DFT results

formula; space group; system; lab value; theory; remark; E_vac − E_CBM [eV]
Mo3SSe5; Cm; ultrathin sheet, thickness of 2 layers; -; optB88-vdW; doubtful; 3.8
CdS; P63/mmc; (11-20) surface, 3.8 Å film; CdS (P63mc): electron affinity = 4.8 eV (single crystal, photoemission); HSEsol; -; 4.1
GaAlN2; P4/mmm; (110) surface, 10.4 Å film; -; PBEsol; -; 3.7
InGaTe2; -; sheet; -; PBEsol; doubtful; 3.9
HfZrO4; P21/m; (010) surface, 7.2 Å film; -; PBE; -; 2.4
ordered ZnS0.2Se0.4Te0.4; R3m; (11-20) facet, film thickness 6.2 Å; -; LDA; -; 3.9
ordered MgS0.75Te0.25; P3m1; (11-20) facet, film thickness 4.2 Å; -; rSCAN; -; 3.0
wurtzite gallium phosphide; -; (10-10) facet, film thickness 6.7 Å; GaP (cubic, F-43m): electron affinity = 3.8 eV; revPBE; -; 3.6